{"compound": "Tm2ZnS4", "space_group": "Pnma, #62", "method": "rev-vdW-DF2", "formation energy [eV atom⁻¹]": -1.78}
{"compound": "half-Heusler hafnium nickel tin", "method": "HSE06", "c33 [GPa]": 264, "c44 [GPa]": 83.2, "c66 [GPa]": 83.2}
{"compound": "hexagonal copper monosulfide", "method": "r²SCAN+D3", "lattice parameter a [angstrom]": 3.749, "c-axis length [angstrom]": 16.217, "observed": "a = 3.792, c = 16.34 Å (covellite, 298 K, X-ray diffraction)"}
{"compound": "titanium(III) oxychloride", "space_group": "Pmmn, #59", "method": "rev-vdW-DF2", "isotropic modulus of rigidity [GPa]": 30.8, "orientation-averaged Young's modulus [GPa]": 73.6, "isotropic Poisson's ratio": 0.195, "c11 [GPa]": 149, "c12 [GPa]": 4.7, "c13 [GPa]": 15.8}
{"compound": "SnNb2O6", "space_group": "C2/c", "method": "r2SCAN", "atomic volume [Å³ per atom]": 13.0, "observed": "volume = 12.87 Å³/atom (diffraction)"}
{"compound": "Sc2Al", "space_group": "P63/mmc, #194", "method": "revPBE", "atomic volume [Å³ per atom]": 21.8}
{"compound": "Ti2GaN MAX phase", "method": "vdW-DF3-opt2", "incompressibility [GPa]": 165, "observed": "bulk modulus = 189 GPa (powder, synchrotron XRD in a diamond anvil cell to 50 GPa)"}
{"compound": "neodymium vanadate", "space_group": "I41/amd, #141", "method": "BEEF-vdW", "formation energy [eV atom⁻¹]": -3.04}
{"compound": "Mg3Al2Si3O12", "space_group": "Ia-3d, #230", "method": "r2SCAN", "remark": "the highest of several", "longitudinal-optical (LO) phonon frequency at the Brillouin zone center [1/cm]": 1058}
{"compound": "BiCdO2Cl", "space_group": "P21/m, #11", "system": "geometry optimized at the r²SCAN+rVV10 level", "method": "QSGW with the vertex", "computed direct gap Eg^dir [eV]": 5.27}
{"compound": "FeCr2O4", "space_group": "Fd-3m", "method": "r²SCAN+D3", "remark": "D3 may have made this false", "spin moment at the Fe site [μ_B]": 3.22, "spin moment at the Cr site [μ_B]": 2.42}
{"compound": "Mn7SiO12", "space_group": "I41/acd, #142", "method": "SCAN", "spin moment at the Mn site [μ_B]": 4.14}
{"compound": "rock salt cobalt(II) oxide", "method": "PBE+U", "remark": "in its own antiferromagnetic order", "total magnetic moment per atom [μB/atom]": 0.00}
{"compound": "tantalum(V) nitride", "space_group": "Cmcm, #63", "method": "optB86b-vdW", "formation energy [eV atom⁻¹]": -1.20, "observed": "formation enthalpy = -849.8 kJ/mol (powder, high-temperature oxide melt drop solution calorimetry)"}
{"compound": "rock salt tin(II) telluride", "method": "AM05", "zone-center transverse-optic mode frequency ωTO [1/cm]": 21.5, "observed": "zone-centre TO phonon = 3.2 meV (rock salt, 4 K)"}
{"compound": "Pd2TiIn", "space_group": "Fm-3m", "method": "rev-vdW-DF2", "spin moment at the Ti site [μ_B]": 0.00}
{"compound": "cubic sodium tungstate", "method": "PBEsol", "remark": "of the electrons alone, at long wavelengths", "real part of the refractive index": 1.69, "birefringence": 0.000, "observed": "refractive index = 1.679 (powder, at 589 nm, grain immersion)"}
{"compound": "zinc blende ZnS", "method": "HSEsol", "top Γ-point phonon frequency ν_max with the long-range dipole-dipole (LO-TO) correction [1/cm]": 353, "longitudinal-optical (LO) phonon frequency at the Brillouin zone center [1/cm]": 353, "observed": "zone-centre LO phonon = 350 cm⁻¹ (zincblende)"}
{"compound": "BiMg2VO6", "space_group": "Pnma, #62", "method": "r²SCAN+rVV10", "computed energy gap [eV]": 3.67}
{"compound": "Re2O7", "space_group": "P212121", "method": "PBEsol", "lattice parameter a [angstrom]": 5.457, "b [angstrom]": 12.645, "c-axis length [angstrom]": 15.836, "observed": "a = 5.448, b = 12.508, c = 15.196 Å (diffraction, on the paper's own axes)"}
{"compound": "cadmium chromium selenide spinel", "method": "vdW-DF2", "lattice parameter a [angstrom]": 11.169, "observed": "a = 10.721 Å (spinel)"}
{"compound": "gadolinium orthoferrite (GdFeO3)", "method": "PBE+D3", "static dielectric constant ε0": 54.8}
{"compound": "cubic Laves phase HfV2", "method": "r²SCAN+rVV10", "atomic volume [Å³ per atom]": 16.6, "observed": "volume = 16.97 Å³/atom (diffraction)"}
{"compound": "BaSm2ZnO5", "space_group": "Pnma, #62", "method": "LDA", "lattice parameter a [angstrom]": 12.352, "b [angstrom]": 5.715, "c-axis length [angstrom]": 7.080, "observed": "a = 12.588, b = 5.812, c = 7.204 Å (powder X-ray Rietveld refinement, on the paper's own axes)"}
{"compound": "chalcopyrite cadmium tin arsenide", "method": "optB88-vdW", "isotropic modulus of rigidity [GPa]": 22.0, "orientation-averaged Young's modulus [GPa]": 57.5, "isotropic Poisson's ratio": 0.304, "c11 [GPa]": 68.0, "c12 [GPa]": 39.6, "c13 [GPa]": 39.7, "observed": "Young's modulus = 75.3 GPa"}
{"compound": "tremolite (Ca2Mg5Si8O22(OH)2)", "method": "HSE06", "atomic volume [Å³ per atom]": 11.2, "observed": "volume = 11.03 Å³/atom (diffraction)"}
{"compound": "NbMn2", "space_group": "P63/mmc, #194", "method": "HSEsol", "remark": "in its own antiferromagnetic order", "total magnetic moment per atom [μB/atom]": 0.00}
{"compound": "α-sodium metavanadate", "space_group": "C2/c, #15", "method": "RPBE", "formation energy [eV atom⁻¹]": -2.25, "observed": "formation enthalpy = -1191.6 kJ/mol, or -2.47 eV/atom (monoclinic, 298 K)"}
{"compound": "KSi2P3", "space_group": "C2/c, #15", "method": "B3LYP", "atomic volume [Å³ per atom]": 23.6, "observed": "volume = 22.44 Å³/atom (296 K, diffraction)"}
{"compound": "altaite (lead telluride)", "method": "PBEsol", "computed direct gap Eg^dir [eV]": 0.65, "observed": "smallest direct gap = 0.32 eV (rocksalt, 300 K)"}
{"compound": "ScSI", "space_group": "Pmmn, #59", "method": "rVV10", "remark": "it relaxed far from the starting structure", "formation energy [eV atom⁻¹]": -1.68}
{"compound": "marcasite-type RuAs2", "space_group": "Pnnm", "method": "RPBE", "atomic volume [Å³ per atom]": 17.5, "observed": "volume = 16.61 Å³/atom (diffraction)"}